formula & space group & system & functional & remark & result & measured \\
\hline
MnHg & P4/mmm, tetragonal & in the PdHg lattice & DFT-r2SCAN & - & density of states within about 0.2 eV of the Fermi energy 0.439 states/eV per atom; Fermi-surface average of v$_{F}$ 8.171 10⁵ m/s; spin polarization near E$_{F}$ -37.97 %; arithmetic mean of the Voigt and Reuss shear moduli 33.58 GPa; E$_{Hill}$ 90.81 GPa; c$_{11}$ 146.9 GPa & - \\
Pb$_{2}$Rh & I4/mcm, tetragonal & - & DFT-r2SCAN & - & mean atomic volume 22.2 Å^3/atom & volume = 21.64 Å³/atom (diffraction) \\
CuAg$_{2}$Sn & Fm$\bar{3}$m, cubic & - & SevenNet-l3i5 (machine-learned potential) & - & E$_{form}$ 0.10 eV/atom & - \\
Ge$_{2}$Si & Imm2, orthorhombic & under 8 GPa & Tersoff (force field) & without LO-TO splitting & ω$_{max}$(Γ) 492 cm^-1 & - \\
LaY$_{2}$ScO$_{6}$ & P3m1, trigonal & - & WC & - & E$_{form}$ -3.70 eV/atom & - \\
Ga4AlAs5 & Imm2 & - & PBE+D3 & - & average electron effective mass 0.04 m_e & - \\
ordered Hf$_{1.5}$Zr$_{1.5}$N$_{2}$ & Cm, monoclinic & -1% uniaxial deformation along [001] & PET-OMat-S (machine-learned potential) & - & ΔE vs. the undeformed cell 1.270 meV/atom; σ (uniaxial, tension positive) -2.870 GPa & - \\
MgPbGe$_{2}$N$_{4}$ & Cm, monoclinic & - & HSE06@PBE & - & calculated direct band gap 2.436 eV & - \\
ordered In$_{0.5}$Al$_{0.5}$N & P3m1, trigonal & ε = +1.5% along [0001], all other strain components zero & HSE06@PBE & - & calculated band-gap energy 1.94 eV & In0.5Al0.5N (alloy, wurtzite, P63mc): optical gap = 2.56 eV (film, sputtered on sapphire, degenerate n-type 10^20-10^21 cm-3, Burstein-Moss shifted) \\
PbMgSSe & R3m, rhombohedral & under 4 GPa & HSE06@PBE & - & calculated direct band gap 2.898 eV & - \\
quartz-type GeO$_{2}$ & - & - & DFT-PBEsol & - & static relative permittivity 6.4 & GeO2 (phase not stated): static permittivity = 7.44 (in the basal plane, 298 K, infrared) \\
Ge$_{7}$SeTe$_{6}$ & R3, rhombohedral & - & PET-MAD-S 1.6 (machine-learned potential) & - & bulk modulus B$_{0}$ 30 GPa & - \\
Sr3HfSn2S9 & Cmmm & - & PET-OMat-S (machine-learned potential) & - & E$_{form}$ -1.10 eV/atom & - \\
tetragonal AgI & P4/nmm & -1.5% biaxial strain in the (001) plane & PBE+D3(BJ) & - & ΔE vs. the undeformed cell 1.067 meV/atom; avg. in-plane stress (+ = tension) -0.364 GPa & - \\
Mo$_{2}$CrN$_{3}$ & Cmc2$_{1}$, orthorhombic & +1.2% biaxial strain parallel to (001) & DFT-r2SCAN & - & density of states within about 0.4 eV of the Fermi energy 0.628 states/eV per atom; ΔE vs. the undeformed cell 4.835 meV/atom; avg. in-plane stress (+ = tension) 6.664 GPa & - \\
chalcopyrite AgAlSe$_{2}$ & - & - & DFT-r2SCAN & - & calculated direct band gap 1.623 eV & band gap = 2.55 eV \\